Simulation summary

| Compound | Symmetry | System | Theory | Remark | Result | lab value |
|---|---|---|---|---|---|---|
| tetragonal Pd2NiGe2Si | P-4m2 | (001) in-plane biaxial strain of -3.6% | PBEsol | - | a 3.226 Å; lattice constant c 8.075 Å; mass density 8.792 g cm⁻³; average nearest-neighbor distance 2.443 Å; shortest Ge nearest-neighbour distance 2.524 Å; maximum first-shell Ge–neighbour separation r_max 2.885 Å | - |
| AuCuNiSn | Pmm2 | - | r²SCAN | - | V/N 15.3 Å3/atom | - |
| Ga2AlAs2Sb | Cm | - | PBE | - | hole effective mass (harmonic mean over directions) 0.068 mₑ | - |
| hexagonal Lu2Sc2Si3 | P-6m2 | at p = 2 GPa | PW91 | - | density of electronic states g(E) within roughly 0.2 eV on either side of the Fermi level 0.732 states/eV per atom | - |
| orthorhombic CrPbO4 | Cmmm | (001) in-plane biaxial strain of -0.5% | SevenNet-l3i5 (machine-learned potential) | - | total energy per atom referenced to zero strain 0.309 meV/atom; mean in-plane normal stress in the tension-positive convention -0.839 GPa | - |
| orthorhombic MgCuO2 | Pmc2_1 | - | PBEsol | - | E_f -1.52 eV atom⁻¹ | - |
| cubic LaYAl2O6 | Fm-3m | - | PBE | - | electron effective mass 0.50 mₑ | - |
| hexagonal WAl5 | P6_322 | - | RPBE | - | V/N 15.8 Å3/atom | - |
| YSc2Ga2N5 | R3m | - | PBE | without LO-TO splitting | ω_max(Γ) 623 cm⁻¹ | - |
| W3Re | Pm-3n | - | optB88-vdW | - | calculated energy band gap 0.00 eV | band gap = 0 eV (A15, a metal, no gap) |
| In2SeS | P-6m2 | +0.75% biaxial strain in the (0001) plane | PET-OMat-S+D3(BJ) (machine-learned potential) | - | total energy per atom referenced to zero strain 0.836 meV/atom; mean in-plane normal stress in the tension-positive convention 0.619 GPa | - |
| tetragonal K2TaBiO6 | P4mm | with the lattice vectors of K2TaNbO6 | LDA | doubtful | density of electronic states g(E) within roughly 0.2 eV on either side of the Fermi level 0.151 states/eV per atom | - |
| trigonal Cd2HgZnS4 | P3m1 | -1% [11-20] uniaxial strain | PBEsol | - | calculated direct band gap 0.548 eV | - |
| orthorhombic SiSe2 | Ibam | - | PBE+D3(BJ) | - | calculated energy band gap 1.47 eV | SiSe2 (phase not stated): band gap = 2.4 eV |
| hexagonal AgAu4In | P-6m2 | - | PET-OMat-S (machine-learned potential) | - | V/N 18.9 Å3/atom | - |
| cubic MnPtNiGe | F-43m | - | PBEsol | - | magnetic moment per atom 0.99 Bohr magnetons per atom | - |
| monoclinic W3Hf4MoSi8 | Pm | with the lattice vectors of W3Ti4MoSi8 | r²SCAN | - | density of electronic states g(E) within roughly 0.4 eV on either side of the Fermi level 0.477 states/eV per atom | - |
| trigonal SnSSe | P3m1 | with the lattice vectors of GeSSe | LDA | doubtful: the gap is so narrow that the bands may be crossed or inverted | calculated direct band gap 1.182 eV | - |
| tetragonal ReMoO6 | P4mm | - | PBE | - | V/N 13.7 Å3/atom | - |
| tetragonal CaPbHf2O6 | P4/mmm | with the lattice vectors of CaPbTi2O6 | HSE06 | - | calculated direct band gap 4.411 eV | - |
| TiSSe | - | atomically thin sheet, -1.2% in-plane uniaxial strain perpendicular to the shortest lattice vector | PBEsol | doubtful | workfunction 5.48 eV | - |
| tetragonal Co15Al4 | P4/mmm | - | WC | - | magnetic moment per atom 1.08 Bohr magnetons per atom | - |
| orthorhombic SCl | Aea2 | - | PET-OMAD-S+D3(BJ) (machine-learned potential) | - | V/N 23.7 Å3/atom | - |
| rhombohedral YLu2AlN4 | R3m | - | optB86b-vdW | doubtful: the gap is so narrow that the bands may be inverted | electron effective mass 0.21 mₑ | - |
| monoclinic Cu2PbO2 | C2/c | - | r²SCAN | - | electron effective mass 0.41 mₑ | - |
| tetragonal Rb2CaH4 | I4/mmm | (110) in-plane biaxial strain of -2% | WC | - | V/N 20.0 Å3/atom | unstrained Rb2CaH4 (I4/mmm): volume = 21.43 Å³/atom (diffraction) |
| orthorhombic HfZrO4 | Pmmn | +3% [010] uniaxial strain | HSE06@PBE | - | calculated direct band gap 6.086 eV | - |
| trigonal In2GaP3 | P3m1 | - | revTPSS | - | calculated energy band gap 0.63 eV | - |
| trigonal TaZrCN | P3m1 | - | PET-OMat-S (machine-learned potential) | - | compression modulus 238 GPa | - |
| FeCo5Pt6 | Cmmm | - | PBE | - | E_f -0.11 eV atom⁻¹ | - |
| orthorhombic MnCrC2 | Amm2 | - | PET-OMat-S (machine-learned potential) | - | V/N 7.9 Å3/atom | - |
| tetragonal BaTiO3 | P4mm | -2% uniaxial strain along [001] | PBE | - | V/N 13.3 Å3/atom | unstrained BaTiO3 (P4mm): volume = 12.86 Å³/atom (diffraction) |